{"compound": "Ta₂Mn₃Au", "space_group": "P6₃/mmc, hexagonal", "method": "r²SCAN", "cell volume per atom [Å^3/atom]": 13.9}
{"compound": "Zr₃Al₂O", "space_group": "P4₁32, cubic", "method": "r2SCAN+rVV10", "cell volume per atom [Å^3/atom]": 16.6}
{"compound": "Nb₁₀SeO₃", "space_group": "Amm2, orthorhombic", "method": "rVV10", "cell volume per atom [Å^3/atom]": 16.8}
{"compound": "Sr₂SiO₄", "space_group": "Fddd, orthorhombic", "method": "r2SCAN+D3(BJ)-ATM", "cell volume per atom [Å^3/atom]": 15.0}
{"compound": "RhGa₄Al", "space_group": "I4/mcm, tetragonal", "method": "GGA-PBEsol", "cell volume per atom [Å^3/atom]": 16.2}
{"compound": "L12 Fe₃Pt", "space_group": "Pm3̄m, cubic", "method": "EAM (force field)", "cell volume per atom [Å^3/atom]": 11.9, "expt.": "volume = 14.49 Å³/atom (diffraction)"}
{"compound": "ScNiCu", "space_group": "I4mm, tetragonal", "method": "PET-OMat-S (machine-learned potential)", "cell volume per atom [Å^3/atom]": 14.5}
{"compound": "ZnSb₂", "space_group": "P2₁/c, monoclinic", "method": "r²SCAN", "cell volume per atom [Å^3/atom]": 31.0}
{"compound": "Cs₄NiO₄", "space_group": "C2/m, monoclinic", "method": "r²SCAN", "cell volume per atom [Å^3/atom]": 23.5}
{"compound": "CaHgO₂", "space_group": "R3̄m, rhombohedral", "method": "HSE", "cell volume per atom [Å^3/atom]": 17.5}
{"compound": "Li₂In₄Bi₂SeS₃", "space_group": "C2, monoclinic", "method": "r²SCAN", "cell volume per atom [Å^3/atom]": 28.0}
{"compound": "BaMg₂FeH₈", "space_group": "P3̄m1, trigonal", "method": "HSE", "cell volume per atom [Å^3/atom]": 10.2}